Formula  Space group  System  Theory  Remark  Result  lab value
orthorhombic molybdenum diiodide (MoI2)  Cmce  -  r²SCANh  -  formation energy from the elements -0.5 eV/atom  formation enthalpy = -105 kJ/mol
rock-salt europium sulfide  -  -  DFT-PBE  the same as its TO mode, since it is a metal in this method  zone-center LO phonon frequency 196 cm^-1  zone-centre LO phonon = 278 cm⁻¹ (cubic, 2 K, IR measurement)
LuPd3  Pm-3m  -  revPBE+D3  -  formation energy from the elements -0.9 eV/atom  -
tetragonal Ag2KPS4  I-42m  -  RPBE  -  a-axis lattice constant 6.709 angstrom; c-axis lattice parameter 8.902 angstrom  a = 6.647, c = 8.169 Å (diffraction)
karelianite (vanadium sesquioxide)  -  -  DFT-r2SCAN  -  cell volume per atom 10 Å^3/atom  volume = 9.88 Å³/atom (diffraction)
spinel ZnGa2O4  Fd-3m  -  BEEF-vdW  -  second-order elastic constant C33 224 GPa; second-order elastic constant C44 106 GPa; second-order elastic constant C66 106 GPa  -
chromite (FeCr2O4)  -  -  optB88-vdW  -  Fe spin moment 3.08 μ_B; Cr spin moment 2.34 μ_B  -
1:2 ordered perovskite barium magnesium niobate  -  -  DFT-r2SCAN  -  a-axis lattice constant 5.785 angstrom; c-axis lattice parameter 7.100 angstrom  a = 5.776, c = 7.089 Å (perovskite, ceramic)
orthorhombic Bi3CsSe5  Pnma  on the r2SCAN+rVV10 structure  r²SCANh  -  theoretical lowest direct bandgap 1.76 eV  -
cubic cesium tin chloride  Pm-3m  -  HSE06+D3  -  theoretical lowest direct bandgap 1.14 eV  band gap = 2.83 eV (cubic perovskite, powder, 300 K, UV-visible diffuse reflectance)
rock-salt CsF  Fm-3m  -  vdW-DF2  -  second-order elastic constant C33 49.3 GPa; second-order elastic constant C44 7.2 GPa; second-order elastic constant C66 7.2 GPa  C44 = 7.03 GPa (NaCl structure, single crystal, 298 K, adiabatic, ultrasonic)
cuprostibite (dicopper antimonide)  -  -  r²SCANh  -  cell volume per atom 16 Å^3/atom  volume = 16.28 Å³/atom (diffraction)
orthorhombic BaIn2La2Se7  Pbam  -  BLYP  -  cell volume per atom 30 Å^3/atom  -
gurimite (barium orthovanadate)  -  -  optB88-vdW  -  formation energy from the elements -3.2 eV/atom  -
orthorhombic bismuth zinc oxyborate (Bi2ZnB2O7)  Pba2  -  r²SCAN0  -  theoretical energy gap 4.7 eV  Bi2ZnB2O7 (phase not stated): band gap = 3.03 eV
cubic magnesium silicide (Mg2Si)  Fm-3m  -  vdW-DF2  -  longitudinal sound velocity 7.44 km/s; transverse speed of sound 4.72 km/s; T_D 552 K  Debye temperature = 398 K
monoclinic Cl7Nb3Se5  P21/m  -  r²SCAN-L  -  a-axis lattice constant 8.021 angstrom; unit cell dimension b 12.704 angstrom; c-axis lattice parameter 8.270 angstrom; lattice angle β 108.16 °  -
beta-potassium borohydride  -  -  PBE+D3  -  cell volume per atom 12 Å^3/atom  volume = 12.01 Å³/atom (diffraction)
monoclinic phosphoric acid (H3PO4)  P21/c  -  DFT (LDA)  -  cell volume per atom 9 Å^3/atom  volume = 10.14 Å³/atom (diffraction)
orthorhombic KO10V4  Cmcm  -  revTPSS  -  cell volume per atom 14 Å^3/atom  volume = 13.26 Å³/atom (diffraction)
rock-salt BaSe  Fm-3m  -  r²SCAN+D4  -  cell volume per atom 36 Å^3/atom  volume = 35.94 Å³/atom (diffraction)
L21 MnRh2Sn  -  -  r²SCAN+D3  -  formation energy from the elements -0.6 eV/atom  -
Rb5Li6B11O22  C2  -  DFT-HSE06  -  cell volume per atom 13 Å^3/atom  volume = 12.34 Å³/atom (153 K, diffraction)
cubic AuNb3  Pm-3n  -  r²SCAN+rVV10  -  formation energy from the elements -0.1 eV/atom  -
B2 RhSc  -  -  DFT-PBEsol  -  formation energy from the elements -1.0 eV/atom  formation enthalpy = -189 kJ/mol
rock-salt silver chloride  Fm-3m  -  DFT-r2SCAN  -  ε(0) 11  static permittivity = 11.15 (295 K)
tetragonal Br5CsPb2  I4/mcm  on the r2SCAN+rVV10 structure  G₀W₀@r²SCAN  -  theoretical lowest direct bandgap 5.09 eV  -
tetragonal uranium tetraboride (UB4)  P4/mbm  -  r²SCAN-L  -  formation energy from the elements -0.5 eV/atom  formation enthalpy = -245.6 kJ/mol (tetragonal, 298 K)
clausthalite (lead selenide)  -  -  HSE06+D3  -  isotropic shear modulus 33.3 GPa; isotropic Young's modulus 83.7 GPa; Poisson coefficient ν in the isotropic approximation 0.258; second-order elastic constant C11 154 GPa; second-order elastic constant C12 9.3 GPa; second-order elastic constant C13 9.3 GPa  shear modulus = 25.9 GPa (clausthalite), Young's modulus = 65.2 GPa (300 K, from measured sound speeds, ultrasonic pulse-echo), Poisson's ratio = 0.29 (rock salt, ultrasonic sound velocity), C11 = 124 GPa (300 K), C12 = 19 GPa (cubic)
orthorhombic aluminum tungstate  -  -  HSE06+D3  D3 may have made this false; the highest of several in any direction  zone-center LO phonon frequency 1091 cm^-1  -
tetragonal Ru2Si2U  I4/mmm  -  RPBE  -  formation energy from the elements -0.7 eV/atom  -
spinel Cr2Se4Zn  -  -  DFT (LDA)  -  formation energy from the elements -0.5 eV/atom  -